[PBEsol] MoFr₂OCl₅(100) surface (I4mm), film thickness 3.6 Å: magnetization M = 0.1 Bohr magnetons per atom
[PBEsol] huanzalaite (WMgO₄), arsenic substituting for oxygen (As_O) (next to 1 W), 1 out of 16: total spin moment ms of the cell = 1 μB
[SCAN+rVV10] GaScY (P4/nmm), zirconium substituting for yttrium (Zr_Y), 1 out of 8: N(E) within ~0.4 eV of EF = 1.079 states/eV per atom
[PBEsol] Ni₄Pd₃PtSi₈ (Pm): N(E) within ~0.4 eV of EF = 0.267 states/eV per atom
[HSE06] Sc₄As₂PS (Imma) (remark: doubtful: it includes the strain energy of another functional's geometry): E_form = -1.8 eV per atom
[r²SCAN] MgHfTi2C (P4/mmm): a = 4.279 angstrom, lattice constant c = 4.473 angstrom
[r²SCAN] Nb4VGa3 (I4/mcm), (101) surface, 8.9 Å film: average nearest-neighbour interatomic distance = 2.606 angstrom, extent of the slab's atomic coordinates along the surface normal = 7.573 angstrom, shortest interatomic distance d_min = 2.315 angstrom
[r²SCAN] Al₃CoRu₂ (P4/mmm): N(E) within ~0.4 eV of EF = 0.625 states/eV per atom
[HSE06] BeO (P63/m): average volume per atom = 8 Å3/atom [experimental value: BeO (P63mc): volume 6.90 Å³/atom (diffraction)]
[OFR2] TaMoSe3Te (Pmm2), neutral Te vacancy, 24-atom cell, from the pure elements (remark: doubtful: it includes the strain energy of another functional's geometry): E_f = 2.2 eV
[PET-MAD-S 1.6 (machine-learned potential)] SnAu₂SrS₄ (I222): Voigt–Reuss–Hill shear modulus = 5.88 GPa, VRH Young's modulus = 16.47 GPa, maximum zone-centre vibrational frequency of the computational cell = 334.6 cm⁻¹, Hill-averaged Poisson ratio = 0.401, polycrystalline longitudinal sound velocity = 2.450 km s⁻¹, transverse wave speed cT in a polycrystalline solid = 0.997 km s⁻¹
[r²SCAN] Sn₂Ir (Fm-3m), vanadium substituting for tin, 1 out of 16: N(E) within ~0.4 eV of EF = 0.398 states/eV per atom
[HISS] Ni₂SrSi₂(101) surface (I4/mmm), film thickness 3.7 Å (remark: doubtful): N(E) within ~0.2 eV of EF = 0.466 states/eV per atom
[r²SCAN] Mg2MnRh3 (P4/mmm), neutral Mg vacancy, 24-atom cell, from the pure elements: E_f = 3.3 eV
[optB88-vdW] Ru₂LaSb₂ (P4/nmm), neutral lanthanum monovacancy (V_La), supercell size: 30 atoms: N(E) within ~0.4 eV of EF = 0.668 states/eV per atom
[r²SCAN] Zn₂YbAs₂(11-20) surface (P-3m1), film thickness 6.2 Å: average nearest-neighbour interatomic distance = 2.558 angstrom, extent of the slab's atomic coordinates along the surface normal = 4.446 angstrom, shortest interatomic distance d_min = 2.462 angstrom